DFT results

1. rhombohedral ordered Ga$_{0.5}$Al$_{0.5}$As$_{0.5}$Sb$_{0.5}$ (space group R3m, No. 160), As$_{Ga}$ (q = 0), (0001) biaxial strain ε = +0.8% (indexed on the ordered crystal's axes), 28 atoms per cell: DFT (r2SCAN) largest spin moment on one atom 0.000 μB
2. monoclinic ordered Ge$_{0.25}$Si$_{0.75}$O$_{2}$ (space group C2/m, No. 12), N$_{O}$ (site 1 of 3), on 1 of 24 sublattice sites: DFT (PBEsol) net spin moment of the cell 1 μB
3. Al2Cu, (110) film, about 8 Å thick, with Ru for the outermost Al: DFT (PBEsol) (remark: doubtful) density of states within about 0.2 eV of the Fermi level 0.972 states/eV per atom
4. InGaO3 (space group R-3): SevenNet-0+D3(BJ) (machine-learned potential) shear modulus (Hill average) 63.62 GPa, Young's modulus (Hill average) 170.5 GPa, elastic constant C11 292.9 GPa, elastic constant C12 153.1 GPa, elastic constant C13 118.9 GPa, elastic constant C33 242.9 GPa
5. hexagonal calcium magnesium silicide CaMgSi (space group P$\bar{6}$m2, No. 187): PET-MAD-S 1.6 (machine-learned potential) (remark: doubtful: it relaxed to a cell whose proportions differ from the given one's by over 8%) formation energy -0.29 eV/atom
6. bcc In, (0 0 1) surface plane, 7.4 Å thick: r2SCAN+D4 work function 4.22 eV; vs measured: In (I4/mmm): work function 4.12 eV
7. hexagonal tantalum tungsten nitride TaW$_{2}$N$_{3}$ (space group P$\bar{6}$m2, No. 187), Vac$_{N}$ (q = 0) (next to 3 Ta and 3 W), 24-atom supercell, elemental reference states: DFT (PBE) formation energy 1.41 eV
8. trigonal ordered In$_{0.5}$Ga$_{0.5}$N (space group P3m1, No. 156), (11$\bar{2}$0) surface plane, 8.4 Å thick: PBE+D3(BJ) (remark: doubtful: it includes the strain energy of another functional's geometry) surface energy 1.59 J/m2
9. hexagonal hafnium antimonide Hf$_{3}$Sb (space group P6$_{3}$/mmc, No. 194), Pb$_{Sb}$, on 1 of 6 sublattice sites: DFT (PBE) substitution energy 0.88 eV
10. Ti2NbAl9 (space group C2/m), Sn substituting for Al (site 1 of 4), 1 in 18: DFT (PBE) (remark: doubtful: it relaxed to a cell whose proportions differ from the given one's by over 8%) density of states within about 0.4 eV of the Fermi level 0.335 states/eV per atom
11. rhombohedral bismuth niobium carbide BiNbC$_{2}$ (space group R3m, No. 160), ultrathin sheet, 1L: PBE+D3(BJ) mean distance to the nearest neighbour 2.121 Å, height between the outermost atoms 3.673 Å, lattice constant a 3.463 Å
12. FeCo2 (space group P-3m1), (0001) surface, 18.2 Å film: PBE+D2 (remark: doubtful: it includes the strain energy of another functional's geometry) surface energy 3.04 J/m2
13. As$_{2}$Te$_{3}$, S$_{As}$ (3-fold site) in a sheet, 12.5% S doping: hybrid DFT (HSE06) (remark: doubtful: a missing or small moment may come from starting with too little spin, or none) theoretical gap between filled and empty levels 0.000 eV, net spin moment of the cell 0.000 μB, largest spin moment on one atom 0.000 μB
14. tetragonal AgInSe$_{2}$, (1 1 0) surface plane, 8.8 Å thick: HSEsol theoretical band gap 1.92 eV; vs measured: bulk AgInSe2 (I-42d): band gap 1.2 eV (polycrystal, 295 K, optical transmittance)
15. NaCl-type CsCl: DFT (PBE) mean electronic relative permittivity 2.368, long-wavelength refractive index (mean over directions) 1.539, birefringence (extraordinary less ordinary index) 0.000; vs measured: refractive index 1.534 (rock-salt, at 589 nm, high-temperature phase); CsCl (Pm-3m): electronic permittivity 2.6 (table mostly at 300 K)
16. wurtzite MgTe (space group P63mc), (11-20) surface, 6.8 Å film: hybrid DFT (HSE06) ionization energy 6.35 eV